| Compound | Symmetry | System | Functional | Remark | Result | expt. |
|---|---|---|---|---|---|---|
| H₄NiO₂F₂ | C2/m | - | PBE0-1/3 | - | calculated band gap 8.24 eV | - |
| ordered LaSi₀.₂₅Ge₀.₇₅ | Cm | - | SevenNet-l3i5 (machine-learned potential) | - | arithmetic mean of the Voigt and Reuss shear moduli 22.93 GPa; Young's modulus E in the Hill approximation 61.01 GPa; Poisson's ratio from the Hill-averaged bulk and shear moduli 0.330; aggregate compressional wave velocity V_P 3.823 km/s; isotropic aggregate V_S 1.924 km/s; Debye temperature (elastic) 214.5 K | - |
| Ag₃InSe₂ | R32 | - | DFT-LDA | - | calculated band gap 0.00 eV | - |
| gamma-TeO2 | P212121 | +1% uniaxial strain along [001] | HSE06 hybrid DFT | - | lattice parameter a 4.476 Å; length of lattice vector b 4.915 Å; lattice constant c 8.958 Å; ρ 5.378 g cm⁻³; average nearest-neighbor distance ⟨d_NN⟩ 1.862 Å; shortest O nearest-neighbour distance 1.849 Å | TeO2 (P212121): a = 4.351, b = 4.898, c = 8.576 Å (diffraction, on the paper's own axes); unstrained TeO2 (paratellurite, P41212): density 5.99 g/cm³ (298 K) |
| Au₅Al₃ | Cmmm | - | SCAN+rVV10 | - | DOS within ~0.2 eV of E_F 0.220 states/eV per atom | - |
| La4Ge2SSe | Imma | Imma order with 46% unlike pairs | r2SCAN meta-GGA | - | atomic volume 29.4 Å³ per atom | - |
| Cr8Al | C2/m | on the lattice of V8Al | DFT (PBEsol) | - | DOS within ~0.2 eV of E_F 0.931 states/eV per atom | - |
| Sc₆Ru₃Au₂ | Immm | - | TM | - | DOS within ~0.4 eV of E_F 0.519 states/eV per atom | - |
| Rh2Pt2Ni3Al7 | P4/mmm | - | r2SCAN meta-GGA | - | DOS within ~0.4 eV of E_F 0.354 states/eV per atom; arithmetic mean of the Voigt and Reuss shear moduli 69.58 GPa; Young's modulus E in the Hill approximation 186.6 GPa; elastic stiffness c11 255.9 GPa; elastic stiffness c12 148.4 GPa; elastic stiffness c13 180.2 GPa | - |
| TeBr₄ | I4₁/amd | - | r2SCAN+D3(BJ) | - | atomic volume 34.3 Å³ per atom | - |
| Ba₂GaAgO₄ | P4/mmm | - | r2SCAN meta-GGA | - | conduction-band effective mass 0.27 mₑ | - |
| C₂H₆N₁₀O₂ | P1̄ | - | HSE06+D3(BJ) | - | calculated E_g^dir 4.748 eV | - |
| PdTaNbTe₆ | Cm | - | PBEsol+DMFT | - | largest persistent d-electron local moment in the paramagnet 0.108 Bohr magnetons; maximum equal-time d-shell moment 1.737 Bohr magnetons; quasiparticle mass renormalisation 1.036 | - |
| ordered In₀.₈Al₀.₁Ga₀.₁As | Cm | -2% uniaxial strain parallel to [010] | DFT (PBEsol) | - | atomic volume 26.9 Å³ per atom | - |
| NbWZr₂S₈ | P3m1 | at p = 1 GPa | HSE06+D3(BJ) | - | DOS within ~0.4 eV of E_F 0.221 states/eV per atom | - |
| WZnSi₂ | I4̄m2 | lattice parameters set to WZnAl₂ values | DFT (PBEsol) | - | DOS within ~0.2 eV of E_F 0.626 states/eV per atom; average band velocity magnitude at E_F 4.121 10⁵ m/s; elastic stiffness c13 81.08 GPa; elastic stiffness c33 205.0 GPa; elastic stiffness c44 -10.54 GPa | - |
| SbNSe | P2₁/c | (001) plane strained biaxially by -1% | HSE06+D3(BJ) | - | calculated E_g^dir 1.640 eV | - |
| Ti₈W | I4/mmm | - | PBEsol+DMFT | - | largest persistent d-electron local moment in the paramagnet 0.345 Bohr magnetons; maximum equal-time d-shell moment 1.709 Bohr magnetons; quasiparticle mass renormalisation 1.259 | - |
| Rb2AsGeH | P21/m | - | r2SCAN meta-GGA | - | ρ 3.722 g cm⁻³; average nearest-neighbor distance ⟨d_NN⟩ 2.294 Å; lattice parameter a 6.713 Å; length of lattice vector b 4.006 Å; lattice constant c 10.80 Å; conventional unit cell angle β 101.1 deg | - |
| C₆H₁₁F₆N₂P | P2₁/c | - | DFT-LDA | - | conduction-band effective mass 3.62 mₑ | - |
| Sn₂TiTe₂Se₄ | C2/m | (001) plane strained biaxially by -1% | rev-vdW-DF2 | - | calculated band gap 0.00 eV | - |
| rock salt CdTe | Fm3̄m | (110) plane strained biaxially by -0.75% | DFT (PBEsol) | - | atomic volume 26.9 Å³ per atom | unstrained CdTe (F-43m): volume 34.01 Å³/atom (diffraction) |
| Cr₂PtB₂ | Immm | - | r2SCAN-L | not the ground state; doubtful | DOS within ~0.2 eV of E_F 0.739 states/eV per atom | - |
| Ti₈FeCo₃In₄ | P1 | at p = 8 GPa | r2SCAN meta-GGA | - | lattice parameter a 6.056 Å; length of lattice vector b 6.276 Å; lattice constant c 7.474 Å; ρ 7.120 g cm⁻³; average nearest-neighbor distance ⟨d_NN⟩ 2.417 Å; shortest In nearest-neighbour distance 2.643 Å | - |
| Ba₃RhC₃N₃ | P6₃/m | - | r2SCAN meta-GGA | - | atomic volume 21.6 Å³ per atom | - |
| RbPaF₆ | Cmme | at p = 5 GPa | rVV10 | doubtful | conduction-band effective mass 6.99 mₑ | - |
| ZrSeTe | I2₁2₁2₁ | +1% uniaxial strain parallel to [010] | DFT (PBEsol) | - | atomic volume 34.3 Å³ per atom | - |
| ordered Ge₂.₅Si₂.₅C₂ | R3m | - | MACE-MPA-0 (machine-learned potential) | without LO-TO splitting | highest optical phonon frequency at Γ 787 cm^-1 | - |
| LaGaPBi | C222₁ | - | PET-MAD-S 1.6 (machine-learned potential) | - | B_0 62 GPa | - |
| Au₃BiS₄ | C2/m | - | HSE06 hybrid DFT | - | DOS within ~0.2 eV of E_F 0.089 states/eV per atom | - |
| Ni₂Cu₅ | R3̄m | - | r2SCAN meta-GGA | - | net magnetization 0.17 μ_B/atom | - |
| PbGe₇SeTe₇ | Cm | -1.5% uniaxial strain parallel to [100] | r2SCAN meta-GGA | - | calculated band gap 0.51 eV | - |